DFT results

[r²SCAN with independent particles and HSE06's gap, where absorption reaches 1 per μm] AgLuMgS3 in P3m1 (remark: by direct transitions alone, 1.48 eV above the indirect gap): photon energy at which absorption reaches 1 per μm = 3.13 eV
[r²SCAN] AlNb6Sn in Pm-3: density = 8.10 g/cm³, energy above competing phases = 23 meV/atom, cohesive energy = 5.90 eV/atom, states at Fermi level = 1.30 per eV per atom
[r²SCAN] CuLiMg2N2 in R3m: density = 3.76 g/cm³, energy above competing phases = 218 meV/atom, cohesive energy = 3.51 eV/atom, states at Fermi level = 0.03 per eV per atom
[r²SCAN] Ag4GaKSe4 in P-42m: formation energy = -0.5 eV per atom
[r²SCAN] K2S2Te in Imm2: largest longitudinal piezoelectric stress coefficient e = 1.71 C/m², largest longitudinal piezoelectric strain coefficient d = 78.9 pC/N, largest longitudinal piezoelectric voltage coefficient g = 309.7 mV m/N, largest piezoelectric shear coefficient of any cut = 107.6 pC/N, hydrostatic piezoelectric coefficient = 69.8 pC/N, largest coupling k² of a plate's longitudinal thickness vibration = 50.7 %
[optB86b-vdW] NbOBr2 in C2: calculated least direct gap = 0.91 eV
[r²SCAN] CaO6SrZr2 in P4_2mc: electronic permittivity = 4.25, lowest optical vibration at Γ = 55 cm⁻¹, highest vibration at Γ, with the longitudinal shift = 780 cm⁻¹, mean frequency of the polar vibrations = 126 cm⁻¹
[GGA-PBEsol] As3Pd in Im-3, wavelength: 633, thickness: 10: least plasma energy over polarisations = 3.33 eV, ratio of the second-greatest to the greatest of the three principal plasma energies = 1, plasmonic quality −ε1/ε2 at 633 nm = 0.00, width of the hyperbolic range of photon energy = 0.00 eV, contrast of the reflectance between polarisations at 633 nm = 0 points
[G₀W₀@r²SCAN (with r²SCAN's spin-orbit coupling added)] AuLi3S2 in Ibam: calculated least direct gap by G0W0 with spin-orbit coupling = 3.11 eV, calculated excess of the least direct gap over the band gap by G0W0 with spin-orbit coupling = 0.00 eV
[GGA-PBE] AlAu2Y in P6_3/mmc: net magnetic moment = 0.0 μB per atom
[r²SCAN+rVV10] HfZr3OCl4 in R3m: formation energy = -2.0 eV per atom
[r²SCAN+rVV10] HoMo6S8 in R-3: volume = 18 Å³ per atom [measured: volume = 17.87 Å³/atom (diffraction)]
[r²SCAN] AlF4Na in P2_1/m: formation energy = -3.6 eV per atom
[HSE] Br4CeCl2Li2 in C2/m: calculated least direct gap = 2.24 eV
[r²SCAN] ZrRuRhSn in F-43m: volume = 17 Å³ per atom
[r²SCAN] ErTl in Pm-3m: formation energy = -0.4 eV per atom
[r²SCAN+rVV10] Cu2Se2Tl in I4/mmm: least plasma energy over polarisations = 2.08 eV, share of sunlight that a flat surface absorbs = 61 %, plasmonic quality −ε1/ε2 at 633 nm = 0.00, reflectance at 633 nm = 28 %, transmittance of daylight through a film 10 nm thick = 51 %, contrast of the reflectance between polarisations at 633 nm = 8 points
[r²SCAN+rVV10] Na2S in P6_3mc: net magnetic moment = 0.0 μB per atom
[r²SCAN] half-Heusler BiLuPd in F-43m: net magnetic moment = 0.0 μB per atom
[a learned potential, quasi-harmonic to first order, on a structure that the potential relaxed and DFT didn't] Zr3IrTe3 in P63/m: mean linear thermal expansion at 300 K by a learned potential = 6.5 10⁻⁶/K, mean linear thermal expansion from 300 to 1000 K by a learned potential = 6.7 10⁻⁶/K, mean Grüneisen parameter at 300 K by a learned potential = 0.64, thermal pressure coefficient at 300 K by a learned potential = 0.89 MPa/K, thermal expansion along a at 300 K by a learned potential = 2.3 10⁻⁶/K, thermal expansion along b at 300 K by a learned potential = 2.3 10⁻⁶/K
[r²SCAN+rVV10] LaSb2 in Cmce: density = 6.90 g/cm³, energy above competing phases = -10 meV/atom, cohesive energy = 4.32 eV/atom, states at Fermi level = 0.27 per eV per atom
[r²SCAN] S3TaTl in Pnma: density-of-states mass of the electrons = 2.06 mₑ, electron mass in the lightest direction = 0.35 mₑ, electron mass in the heaviest direction = 4.05 mₑ, electrons' distance to the next band at their edge = 0.11 eV, density-of-states mass of the holes = 1.62 mₑ, hole mass in the lightest direction = 1.18 mₑ
[r²SCAN] BaBi3Pd in I4mm: net magnetic moment = 0.0 μB per atom
[r²SCAN+rVV10] Br2Gd2Sn in P-3m1: net magnetic moment = 0.0 μB per atom